Q: What does PBEsol give for BiLi2NbO6 in R-3, no. 148 (-3% biaxial strain in the (11-20) plane, other dimensions held) (remark: without LO-TO splitting)?
A: The highest phonon wavenumber at q = 0 (without LO–TO splitting) is 799 1/cm.

Q: What does PET-OMAD-S (machine-learned potential) give for ClCsCuI in P4/mmm, no. 123 (remark: without LO-TO splitting)?
A: The highest phonon wavenumber at q = 0 (without LO–TO splitting) is 285 1/cm.

Task: estimate the PBEsol result for MgIn3 in Pm-3m (remark: without LO-TO splitting).
Answer: highest phonon wavenumber at q = 0 (without LO–TO splitting) 165 1/cm

Q: What does r2SCAN give for B1 cadmium sulfide (+4.5% biaxial strain in the (001) plane, other dimensions held) (remark: without LO-TO splitting)?
A: The highest phonon wavenumber at q = 0 (without LO–TO splitting) is 145 1/cm.
Measurements on CdS (F-43m) find a highest zone-centre phonon of 246 cm⁻¹ (film, 4.1 nm, 100 K, in situ resonant Raman).

Q: What does PET-MAD-S 1.6 (machine-learned potential) give for Hg6SSe5 in P3m1, no. 156 (remark: without LO-TO splitting)?
A: The highest phonon wavenumber at q = 0 (without LO–TO splitting) is 239 1/cm.

Q: What does PBE give for a two-dimensional (2D) nanosheet of gallium phosphide (remark: without LO-TO splitting)?
A: The highest phonon wavenumber at q = 0 (without LO–TO splitting) is 426 1/cm.

Q: What does PBE give for Tl3F2Br in P-6m2 (remark: without LO-TO splitting)?
A: The highest phonon wavenumber at q = 0 (without LO–TO splitting) is 208 1/cm.

Q: What does MACE-MPA-0+D3(BJ) (machine-learned potential) give for KScSn2O6 in P4/mmm (remark: without LO-TO splitting)?
A: The highest phonon wavenumber at q = 0 (without LO–TO splitting) is 809 1/cm.

Task: estimate the GFN1-xTB (tight binding) result for AlB3N4 in Imm2 (at 3 GPa) (remark: without LO-TO splitting).
Answer: highest phonon wavenumber at q = 0 (without LO–TO splitting) 1465 1/cm

Task: estimate the SevenNet-0 (machine-learned potential) result for Hf3CoPd2Ge3 in Amm2 (remark: without LO-TO splitting).
Answer: highest phonon wavenumber at q = 0 (without LO–TO splitting) 223 1/cm

Task: estimate the PBE result for titanium monosilicide in Cmmm, no. 65 (+2% uniaxial strain along [010]) (remark: without LO-TO splitting).
Answer: highest phonon wavenumber at q = 0 (without LO–TO splitting) 351 1/cm

Task: estimate the PBE result for perovskite cesium cadmium fluoride (remark: without LO-TO splitting).
Answer: highest phonon wavenumber at q = 0 (without LO–TO splitting) 334 1/cm

Task: estimate the PBEsol result for InGa2As2Sb in Imm2 (+2% biaxial strain in the (001) plane, other dimensions held) (remark: without LO-TO splitting).
Answer: highest phonon wavenumber at q = 0 (without LO–TO splitting) 241 1/cm

Task: estimate the SevenNet-0 (machine-learned potential) result for Ta3NbS10 in Pmm2 (remark: without LO-TO splitting).
Answer: highest phonon wavenumber at q = 0 (without LO–TO splitting) 435 1/cm

Q: What does r2SCAN give for copper chromium disulfide in R3m, no. 160 (+3% biaxial strain in the (0001) plane, other dimensions held) (remark: without LO-TO splitting)?
A: The highest phonon wavenumber at q = 0 (without LO–TO splitting) is 380 1/cm.

Task: estimate the PBEsol result for Al3AsP2 in Imm2, no. 44 (remark: without LO-TO splitting).
Answer: highest phonon wavenumber at q = 0 (without LO–TO splitting) 431 1/cm

Task: estimate the PET-MAD-S 1.6 (machine-learned potential) result for ordered Ge0.75Si0.25 in R-3m, no. 166 (+1% biaxial strain in the (0001) plane) (remark: without LO-TO splitting).
Answer: highest phonon wavenumber at q = 0 (without LO–TO splitting) 462 1/cm

Q: What does SevenNet-l3i5 (machine-learned potential) give for Cu2Mg in Fd-3m, no. 227 (at 5 GPa) (remark: without LO-TO splitting)?
A: The highest phonon wavenumber at q = 0 (without LO–TO splitting) is 346 1/cm.

Task: estimate the PBE result for L11 NiCu in R-3m (at 4.5 GPa) (remark: without LO-TO splitting).
Answer: highest phonon wavenumber at q = 0 (without LO–TO splitting) 295 1/cm

Q: What does PBEsol give for CaNaP in P-62m, no. 189 (remark: without LO-TO splitting)?
A: The highest phonon wavenumber at q = 0 (without LO–TO splitting) is 292 1/cm.

Q: What does PBEsol give for InO3Sc in R-3, no. 148 (+1% biaxial strain in the (0001) plane) (remark: without LO-TO splitting)?
A: The highest phonon wavenumber at q = 0 (without LO–TO splitting) is 590 1/cm.

Q: What does SevenNet-l3i5+D3(BJ) (machine-learned potential) give for gray arsenic in R-3m, no. 166 (+2.4% uniaxial strain along [1-100], other dimensions held) (remark: without LO-TO splitting)?
A: The highest phonon wavenumber at q = 0 (without LO–TO splitting) is 238 1/cm.
Experimentally, unstrained As (R-3m) has a highest zone-centre phonon of 257 cm⁻¹ (A1g mode, crystalline As, Raman spectroscopy).

Task: estimate the PET-OMat-S+D3(BJ) (machine-learned potential) result for ZrGeTe in P4/nmm (-1.2% uniaxial strain along [001]) (remark: without LO-TO splitting).
Answer: highest phonon wavenumber at q = 0 (without LO–TO splitting) 247 1/cm

Task: estimate the PBEsol result for Co3GeIrSi3 in R3, no. 146 (at 1.5 GPa) (remark: without LO-TO splitting).
Answer: highest phonon wavenumber at q = 0 (without LO–TO splitting) 414 1/cm

Task: estimate the PBE result for InAlP2 in P-4m2 (remark: without LO-TO splitting).
Answer: highest phonon wavenumber at q = 0 (without LO–TO splitting) 401 1/cm

Task: estimate the PBEsol result for Ag2CMg2S in P4mm, no. 99 (remark: without LO-TO splitting).
Answer: highest phonon wavenumber at q = 0 (without LO–TO splitting) 569 1/cm

Task: estimate the PBEsol result for AlN3Ti4 in P6_3/mmc, no. 194 (-2% biaxial strain in the (0001) plane) (remark: without LO-TO splitting).
Answer: highest phonon wavenumber at q = 0 (without LO–TO splitting) 645 1/cm
Experiment gives unstrained AlN3Ti4 (P63/mmc) a highest zone-centre phonon of 596 cm⁻¹ (highest Raman-active mode, E1g, Raman spectroscopy).

Q: What does PBE give for zirconium disilicide in Fddd, no. 70 (remark: without LO-TO splitting)?
A: The highest phonon wavenumber at q = 0 (without LO–TO splitting) is 366 1/cm.

Task: estimate the PBE+D3(BJ) result for BiLi2Mg in P4/mmm, no. 123 (remark: without LO-TO splitting).
Answer: highest phonon wavenumber at q = 0 (without LO–TO splitting) 329 1/cm

Q: What does PBEsol give for MoSi6W2 in C222, no. 21 (-2% biaxial strain in the (010) plane) (remark: without LO-TO splitting)?
A: The highest phonon wavenumber at q = 0 (without LO–TO splitting) is 453 1/cm.

Q: What does r2SCAN give for Al4AsP2Sb in P-42m, no. 111 (remark: without LO-TO splitting)?
A: The highest phonon wavenumber at q = 0 (without LO–TO splitting) is 409 1/cm.

Task: estimate the PET-OMAD-S (machine-learned potential) result for HfN4NbZr2 in Cmmm, no. 65 (remark: without LO-TO splitting).
Answer: highest phonon wavenumber at q = 0 (without LO–TO splitting) 564 1/cm